When HT-lithium cobalt oxide (+0.75% biaxial strain in the (0001) plane) is calculated with PET-OMAD-S (machine-learned potential), the average volume per atom is 8.0 Å^3/atom. Experiment gives unstrained LiCoO2 (R-3m) a volume of 8.04 Å³/atom (298 K, diffraction).